DFT results

[DFT-PBEsol] Ge₅Sn (No. 10), +2.4% biaxial strain parallel to (001), zero out-of-plane strain: mean nearest-neighbour distance = 2.529 Å, shortest Ge–neighbor distance in the first coordination shell = 2.481 Å, maximum distance from Ge to its first-shell neighbors = 2.652 Å
[DFT-PBE] Cd₅HgSe₈Zn₂ (No. 156), -1% uniaxial deformation along [0001]: atomic volume = 28.3 Å³/atom
[PBE+U] B₃Ga₄Ni₃O₁₅ (No. 1): largest on-site spin moment = 1.820 μB
[DFT-PBE] double perovskite La₂MgO₆Ti, under biaxial strain of +3% in the (001) plane: maximum distance from Ti to its first-shell neighbors = 2.034 Å, strain along the (001) plane normal = -2.136 %
[DFT-PBEsol] L10 CoNi (No. 123): D(E) averaged from about 0.4 eV below to about 0.4 eV above EF = 1.175 states/eV per atom, spin polarization near the Fermi level = -69.97 %, largest on-site spin moment = 1.641 μB, E − E(R3̄m ordering) = -1.584 meV per atom [measured: CoNi (Fm-3m): ordered moment 1.8 μB (for Co, neutron diffraction)]
[MACE-MPA-0 (machine-learned potential)] ILiO₆Pb₂ (No. 225): formation energy per atom = -1.14 eV per atom
[DFT-PBE] MoN₂V (No. 166), using the TaMoN₂ cell parameters: magnetization M = 0.34 Bohr magnetons per atom
[DFT-PBE] AlNbO₄ (aluminum niobate) (No. 115), at p = 10 GPa: volumetric strain = -5.040 %
[MACE-MPA-0 (machine-learned potential)] AlLa₂O₆Y (No. 123) (remark: without LO-TO splitting): top zone-centre optical mode = 795 1/cm
[rev-vdW-DF2] Al₂IP (No. 187), using the Al₂PBr cell parameters: D(E) averaged from about 0.2 eV below to about 0.2 eV above EF = 0.344 states/eV per atom
[DFT-PBEsol] BaPbZr2O6 (Pmm2), +1.6% uniaxial strain along [001]: cell parameter a = 4.148 Å, cell length b = 8.290 Å, c-axis lattice parameter = 4.269 Å, crystal density = 7.046 g cm⁻³, mean nearest-neighbour distance = 2.173 Å, shortest Zr–neighbor distance in the first coordination shell = 2.007 Å
[DFT-PBE] Al₈CuRh₂Ti (No. 65): atomic volume = 17.8 Å³/atom
[DFT (LDA)] rutile molybdenum dioxide: magnetization M = 0.51 Bohr magnetons per atom
[PET-MAD-S 1.6 (machine-learned potential)] AlAsP₂Sb₂ (No. 156) (remark: without LO-TO splitting): top zone-centre optical mode = 521 1/cm
[PBE+U] MnVO3F (Cmcm): cell parameter a = 6.410 Å, cell length b = 7.331 Å, c-axis lattice parameter = 5.849 Å
[r2SCAN+SOC] Si₂Th₃ (No. 127), +2% biaxial strain parallel to (100), zero out-of-plane strain: D(E) averaged from about 0.2 eV below to about 0.2 eV above EF = 0.823 states/eV per atom
[DFT-PBEsol] Sr3HfSnO7 (I4mm), +0.75% biaxial strain in the (001) plane: reciprocal of the direction-averaged inverse hole effective mass = 1.323 m₀, E_strain = 1.294 meV per atom, average in-plane stress (σxx + σyy)/2 (tensile > 0) = 2.125 GPa
[PBE+D3] α-NaS (P-62m), -3% uniaxial strain along [1-100]: theoretical Eg = 0.74 eV
[HSE06@PBE] MgO₂Zn (No. 12), -2.4% uniaxial deformation along [100]: theoretical minimum direct band gap = 4.421 eV [measured: MgO2Zn (alloy, P63mc): band gap 4.5 eV (film)]
[BLYP] InAs (indium arsenide) (No. 194) (remark: without LO-TO splitting): top zone-centre optical mode = 118 1/cm [measured: InAs (zinc blende, F-43m): highest zone-centre phonon 217.3 cm⁻¹ (300 K, Raman)]
[SevenNet-l3i5 (machine-learned potential)] Al₂LaLuO₆ (No. 123) (remark: without LO-TO splitting): top zone-centre optical mode = 822 1/cm
[DFT-r2SCAN] CoNi₄Si₁₀ (No. 87), at p = 2.5 GPa: cell parameter a = 8.417 Å, c-axis lattice parameter = 5.330 Å, crystal density = 5.054 g cm⁻³, mean nearest-neighbour distance = 2.295 Å, shortest Si–neighbor distance in the first coordination shell = 2.293 Å, maximum distance from Si to its first-shell neighbors = 2.314 Å
[mBJ] As₂Ga₃P (No. 156): theoretical minimum direct band gap = 1.877 eV
[DFT-PBEsol] In2AsP (P-4m2), +2.4% biaxial strain in the (001) plane, other dimensions held (remark: without LO-TO splitting): top zone-centre optical mode = 275 1/cm